Calculated properties

## Al₅As₁₆Ba₆Fe₆InLi₁₂P₂ (No. 25)
r2SCAN meta-GGA results
V/N: 20.5 Å3/atom

## CdCr3S4 (Pmn21)
r2SCAN meta-GGA results
V/N: 19.9 Å3/atom

## Ba₆Hf₃MoO₁₈TaTc (No. 99)
r2SCAN meta-GGA results
V/N: 14.1 Å3/atom

## CrTi2N3 (Immm)
DFT (PBEsol) results
V/N: 9.0 Å3/atom

## Cu₄O₃ (No. 141)
r2SCAN meta-GGA results
V/N: 11.8 Å3/atom
expt.: volume 12.09 Å³/atom (diffraction)

## Mo₂N₃ (No. 194)
r2SCAN meta-GGA results
V/N: 11.3 Å3/atom

## Ba₃Cu₂Ga (No. 12)
r2SCAN meta-GGA results
V/N: 37.8 Å3/atom

## LaHfSbO6 (C2/c)
r2SCAN+rVV10 results
V/N: 14.1 Å3/atom

## BSr₂ (No. 194)
r2SCAN meta-GGA results
V/N: 38.4 Å3/atom

## Ca₅CdNiSe₇ (No. 160)
r2SCAN meta-GGA results
V/N: 24.1 Å3/atom

## HgNi₃O₈Sb (No. 166)
r2SCAN+U results
V/N: 14.3 Å3/atom

## O₄V₃ (No. 141)
r2SCANh results
V/N: 10.6 Å3/atom